Calculated properties

When rhombohedral NiCa [R-3m, #166] is calculated with r2SCAN (remark: the magnetic order is undecided), the maximum local magnetic moment is 0.17 μB, the μ_0M_s is 0.03 T, the abs((N_↑ − N_↓)/(N_↑ + N_↓)) at E_F is 29 % and the energetic preference for ferromagnetism over the lowest-lying alternative ordering is -0.1 meV per magnetic atom. We ran r2SCAN on orthorhombic Al2Li2SiS6 [Fdd2, #43] and found that its total magnetic moment per atom is 0.00 μB per atom. When tetragonal WSBr4 [I4, #79] is calculated with r2SCAN+rVV10, the energy gain from the polar distortion is 120.3 meV atom⁻¹ and the barrier height ΔE for switching the polarization from +P to −P is 120.3 meV atom⁻¹. We ran r2SCAN+rVV10 on tetragonal SnCs2ICl5 [I4mm, #107] and found that its theoretical E_gap is 1.88 eV. We ran r2SCAN on tetragonal MgY2Ge2 [P4/mbm, #127] and found that its heat of formation is -0.88 eV per atom. We ran HSE06 on trigonal SnZnTeO6 [P312, #149] and found that its total magnetic moment per atom is 0.00 μB per atom. When Zn2VN3 [Cmc21] is calculated with r2SCAN+rVV10, the theoretical E_gap is 1.45 eV. Experimentally, Zn2VN3 (alloy, P63mc) has a band gap of 2.15 eV (film, optical transmittance edge). We ran Boltzmann equation in PET-MAD, on a structure that the potential relaxed and DFT didn't on NaLi5N2 [Imm2] (temperature: 300) and found that its Tr(κ_L)/3 at room temperature (BTE, ML interatomic potential) is 4.88 W/m-K, its κ_L along the highest-κ_L direction (BTE, MLIP, 300 K) is 5.32 W/m-K, its lattice thermal conductivity along the least conductive direction at room temperature (BTE, machine-learned potential) is 4.52 W/m-K, its lattice thermal conductivity anisotropy ratio κ_max/κ_min at room temperature (BTE, machine-learned potential) is 1.18, its κ_L,avg (300 K, isotopically pure, BTE, MLIP) is 4.93 W/m-K and its MLIP-predicted mean relative line width of the phonon modes at room temperature from the Peierls-Boltzmann equation is 4.9 %. We ran PBEsol on tetragonal Li2SbTe5 [P4/mmm, #123] (wavelength: 800, thickness: 10) and found that its smallest principal plasma frequency ħω_p is 4.53 eV, its ratio of the second-largest to the largest principal plasma energy is 0.79, its width of the transparency window above the lowest plasmon is 0.00 eV, its reflectivity at 800 nm is 79 %, its −ε_1/ε_2 at 800 nm is 1.14 and its L* is 91. When hexagonal NbInS2 [P-6m2, #187] is calculated with optB86b-vdW, the volumetric mass density is 5.44 g/cm³, the decomposition energy (negative if stable) is -19 meV atom⁻¹ and the D(E_F) is 0.37 per eV per atom. We ran PBEsol on tetragonal Zn2AuRh [P4/mmm, #123] and found that its room-temperature resistivity is 7.1 μΩ-cm. When GeSb2O5 [Cmc21] is calculated with r2SCAN, the theoretical E_gap is 2.87 eV. When orthorhombic BaGe [Cmcm, #63] is calculated with isotropic Eliashberg theory in PBEsol, the isotropic Eliashberg T_c is 0.0 K. We ran r2SCAN+rVV10 on Cs2BaSnTe4 [I-42m] and found that its conduction-band effective mass is 0.47 mₑ. When tetragonal Ir2LaGe2 [P4/nmm, #129] is calculated with PBEsol, Reuss's bound at 300 K, the Reuss lower bound on the bulk modulus at room temperature from GGA-PBEsol is 160 GPa. We ran r2SCAN, of the electrons alone, at long wavelengths on orthorhombic AlCs2BS4 [Fddd, #70] and found that its Δn is 0.197 and its refr. index is 1.874. When monoclinic InHg2NaO4 [C2/m, #12] is calculated with r2SCAN+rVV10, the theoretical Kane energy at the minimum direct band gap is 0.00 eV. We ran an independent-particle absorption spectrum (r2SCAN, shifted to HSE06's gap) on Sn3SeS2 [P21/c] (gap: HSE06, wavelength: 1550, thickness: 500) and found that its theoretical absorption onset relative to the band gap is 0.34 eV, its index of refraction at 1550 nm is 3.50 and its birefringence value (Δn) at λ = 1550 nm is 0.135. When α-CaB2H8 [Fddd, #70] is calculated with r2SCAN, the heat of formation is -0.41 eV per atom. We ran r2SCAN on Li2In3Al [Pmma] and found that its solar absorptivity of a planar surface is 28 %, its −ε_1/ε_2 at 250 nm is 2.75, its reflectivity at 250 nm is 79 %, its light transmittance τ_v of a layer of thickness 10 nm under daylight illumination is 10 % and its absolute reflectance anisotropy between polarizations at 250 nm is 3 points. When orthorhombic Bi3CsS5 [Pnma, #62] (spin polarization neglected) is calculated with r2SCAN+rVV10, the heat of formation is -0.69 eV per atom. When orthorhombic Ti2CaSrO6 [Pmn21, #31] is calculated with r2SCAN+rVV10, the cell volume per atom is 11.5 A^3/atom. When tetragonal Ir2BaP2 [I4/mmm, #139] is calculated with r2SCAN, the solar absorptivity of a planar surface is 56 %, the −ε_1/ε_2 at 800 nm is 0.00, the reflectivity at 800 nm is 41 %, the light transmittance τ_v of a layer of thickness 10 nm under daylight illumination is 40 %, the absolute reflectance anisotropy between polarizations at 800 nm is 2 points and the ratio of the second-largest to the largest principal plasma energy is 1. We ran r2SCAN+D4 on monoclinic ZrGe2F6 [C2/m, #12] and found that its cell volume per atom is 15.9 A^3/atom.